1. triclinic Au2HPS4 [P1]: DFT (PBEsol) Hill-averaged shear modulus GH 6.64 GPa, Young's modulus E in the Hill approximation 15.71 GPa, ν_VRH 0.184, longitudinal wave velocity of the polycrystalline aggregate 1.798 km/s, speed of sound (shear waves, polycrystal) 1.119 km/s
2. orthorhombic In5NP4 [Imm2]: GFN1-xTB (tight binding) Hill-averaged shear modulus GH 25.54 GPa, Young's modulus E in the Hill approximation 67.88 GPa, ν_VRH 0.329, Vickers hardness (empirical model) 3.856 GPa, longitudinal wave velocity of the polycrystalline aggregate 4.563 km/s, speed of sound (shear waves, polycrystal) 2.303 km/s
3. Ca2Ga4Se7S [Pm]: DFT (PBEsol) Hill-averaged shear modulus GH 22.71 GPa, Young's modulus E in the Hill approximation 56.85 GPa, highest zone-center phonon frequency of the computed cell 342.3 cm⁻¹, mixing enthalpy with respect to Cccm CaGa2S4 and Cccm CaGa2Se4 1.939 meV/atom, ν_VRH 0.252, longitudinal wave velocity of the polycrystalline aggregate 3.836 km/s
4. orthorhombic CaMgGe [Pnma]: PET-OMAD-S (machine-learned potential) Hill-averaged shear modulus GH 37.44 GPa, Young's modulus E in the Hill approximation 88.72 GPa, ν_VRH 0.185, longitudinal wave velocity of the polycrystalline aggregate 5.379 km/s, speed of sound (shear waves, polycrystal) 3.345 km/s, elastic Debye temperature θD 387.9 K
5. monoclinic Cu2CdSiSe2Te2 [C2]: SevenNet-0+D3(BJ) (machine-learned potential) Hill-averaged shear modulus GH 11.16 GPa, Young's modulus E in the Hill approximation 31.45 GPa, ν_VRH 0.408, longitudinal wave velocity of the polycrystalline aggregate 3.534 km/s, speed of sound (shear waves, polycrystal) 1.391 km/s, elastic Debye temperature θD 161.6 K
6. trigonal BaSr2As2 [P-3m1]: DFT (LDA) Hill-averaged shear modulus GH 12.59 GPa, Young's modulus E in the Hill approximation 32.77 GPa, elastic stiffness c11 66.06 GPa, elastic stiffness c12 31.96 GPa, elastic stiffness c13 30.60 GPa, elastic stiffness c33 22.85 GPa
7. half-Heusler LaPtBi [F-43m]: DFT (PBEsol) Hill-averaged shear modulus GH 36.84 GPa, Young's modulus E in the Hill approximation 97.10 GPa, elastic stiffness c11 153.8 GPa, elastic stiffness c12 56.49 GPa, elastic stiffness c44 30.55 GPa, ν_VRH 0.318
8. trigonal copper indium diselenide (CuInSe2) [P3m1]: PET-OMat-S (machine-learned potential) Hill-averaged shear modulus GH 18.36 GPa, Young's modulus E in the Hill approximation 49.08 GPa, elastic stiffness c11 81.25 GPa, elastic stiffness c12 42.62 GPa, elastic stiffness c13 27.81 GPa, elastic stiffness c33 91.72 GPa; vs observed: CuInSe2 (I-42d): shear modulus = 21.81 GPa (polycrystal, 295 K, from pulse-echo speeds of sound); CuInSe2 (chalcopyrite, I-42d): Young's modulus = 68.8 GPa (ultrasound)